Calculated properties

compound  space group  system  method  remark  result  experiment
rhombohedral RbIrS2  R3m  on the lattice of CsIrS2  TASK  -  calculated band gap 1.9 eV  -
orthorhombic Cu2ZnTiS2Se2  Fmm2  -  DFT (PBEsol)  without LO-TO splitting  highest phonon wavenumber at q = 0 (without LO–TO splitting) 401 cm^-1  -
orthorhombic Sr2AuZn  Amm2  -  r2SCAN meta-GGA  -  ρ(300 K) 26 μΩ·cm  -
MgZn2SSe2  Cmc21  -  SCAN  -  calculated band gap 2.6 eV  -
cubic KRbNaInF6  F-43m  -  HSE06 hybrid DFT  -  calculated direct band gap 7.678 eV  -
EuGe2-type CaSi2  -  -  DFT (PBEsol)  -  ΔE_f -0.4 eV atom⁻¹  CaSi2 (6-layer polytype, R-3m): formation enthalpy -113.4 kJ/mol (powder, 298 K, Knudsen effusion mass spectrometry and microbalance)
tetragonal LaPtIn3  I4mm  -2% biaxial strain in the (001) plane  DFT-LDA  -  calculated band gap 0.0 eV  -
LiHfCu4  F-43m  -  RPA@r2SCAN  -  ΔE_f 0.0 eV atom⁻¹  -
cubic HfMnAuRh  F-43m  -  HSE06 hybrid DFT  without LO-TO splitting  highest phonon wavenumber at q = 0 (without LO–TO splitting) 187 cm^-1  -
orthorhombic HfW2N2  Immm  -  HSE06 hybrid DFT  -  density of states within about 0.2 eV of the Fermi energy 0.261 states/eV per atom  -
trigonal InAl5AsSb5  P3m1  at 3 GPa  DFT (PBEsol)  without LO-TO splitting  highest phonon wavenumber at q = 0 (without LO–TO splitting) 373 cm^-1  -
trigonal K3Cl2Br  P-3m1  -  r2SCAN0  -  calculated direct band gap 6.763 eV  -
tetragonal CaAuCuSi2  I-4m2  -  DFT (PBEsol)  -  ΔE_f -0.5 eV atom⁻¹  -
orthorhombic Ba3GeO  Imma  -  BEEF-vdW  -  ΔE_f -1.4 eV atom⁻¹  -
rhombohedral NaLiSn2I6  R3  -  DFT-LDA  -  conduction-band effective mass 0.51 m₀  -
hexagonal SnCdSe2  P63mc  -  HSE06 hybrid DFT  doubtful: it includes the strain energy of another functional's geometry  ΔE_f -0.4 eV atom⁻¹  -